First-principles data

SnSSe in P3m1, Nb incorporated on the Sn sublattice (next to 6 S), substituted fraction x = 1/8; PBE+D3(BJ); a 3.748 Å; lattice constant c 11.73 Å; ⟨d⟩ from the doped site to its 6 NNs 2.509 Å; change in cell volume per atom -0.898 %
PdTe2 in Pa-3, As substituting for Te, 1 in 16; rev-vdW-DF2; a 6.610 Å; ⟨d⟩ from the doped site to its 4 NNs 2.670 Å; change in cell volume per atom -1.315 %
CdZn3Te4 in Pm; PBEsol; a 7.164 Å; unit-cell parameter b 4.345 Å; lattice constant c 7.553 Å; ρ 5.784 g/cm³; mean nearest-neighbor separation 2.646 Å; conventional unit cell angle β 90.03 °
Cu3PTe4 in I-42m, Cd incorporated on the Cu sublattice (site 1 of 2), substituted fraction x = 1/12; r2SCAN; a 6.000 Å; lattice constant c 11.68 Å; ⟨d⟩ from the doped site to its 4 NNs 2.826 Å; change in cell volume per atom 2.744 %
InGaAlSb3 in P3m1; PBEsol; a 4.434 Å; lattice constant c 10.87 Å; ρ 5.178 g/cm³; mean nearest-neighbor separation 2.684 Å; min. internuclear distance 2.659 Å
Ga2AlInO6 (gallium aluminum indium oxide) in R3, Si incorporated on the Ga sublattice (site 2 of 2), substituted fraction x = 1/8; PBEsol; a 5.091 Å; lattice constant c 13.59 Å; ⟨d⟩ from the doped site to its 6 NNs 1.858 Å; change in cell volume per atom 0.105 %
ZrI2 in Pmn21; r2SCAN+rVV10; a 3.753 Å; unit-cell parameter b 6.872 Å; lattice constant c 15.04 Å; ρ 5.909 g/cm³; mean nearest-neighbor separation 2.936 Å; avg. interlayer spacing 7.519 Å [expt.: a = 3.744, b = 6.831, c = 14.886 Å (diffraction, on the paper's own axes)]
ordered Ge0.4Si0.6 in Imm2; PBE; a 3.942 Å; unit-cell parameter b 3.944 Å; lattice constant c 27.84 Å
SbI3Cl8 in P-1, O substituting for Cl (site 2 of 4), 1 in 24; r2SCAN+D3(BJ); a 7.010 Å; unit-cell parameter b 7.021 Å; lattice constant c 7.754 Å; average distance from the impurity site to its closest neighbour 1.829 Å; change in cell volume per atom -1.557 %
MoSiC2 in P3m1, Nb substituting for Mo, 11.1% Nb; r2SCAN; a 3.121 Å; lattice constant c 5.541 Å; ⟨d⟩ from the doped site to its 4 NNs 2.108 Å; change in cell volume per atom 0.600 %
ZrCoH3 in Cmcm, Ni substituting for Co, 25% Ni; PBEsol; a 3.507 Å; unit-cell parameter b 10.31 Å; lattice constant c 4.238 Å; ⟨d⟩ from the doped site to its 4 NNs 1.726 Å; change in cell volume per atom 0.403 %
InAlPSb in Pmm2; PBE; a 4.245 Å; unit-cell parameter b 4.321 Å; lattice constant c 6.097 Å
β-tin(IV) nitride in P63/m, C incorporated on the N sublattice (site 2 of 2), substituted fraction x = 1/16; PBE; a 8.950 Å; lattice constant c 3.485 Å; ⟨d⟩ from the doped site to its 3 NNs 2.120 Å; change in cell volume per atom 0.752 %
Ga3Al2P3As2 in Cm, Zn incorporated on the Ga sublattice (next to 4 As), substituted fraction x = 1/9; PBEsol; a 6.755 Å; unit-cell parameter b 3.900 Å; lattice constant c 16.21 Å; ⟨d⟩ from the doped site to its 4 NNs 2.407 Å; change in cell volume per atom -0.324 %
rutile VO2 in P42/mnm, W substituting for V, 1 in 8; PBE; a 4.614 Å; lattice constant c 2.887 Å; ⟨d⟩ from the doped site to its 6 NNs 1.933 Å; change in cell volume per atom 3.117 %
Sc4C3 in R-3m; LDA; a 3.698 Å; lattice constant c 27.00 Å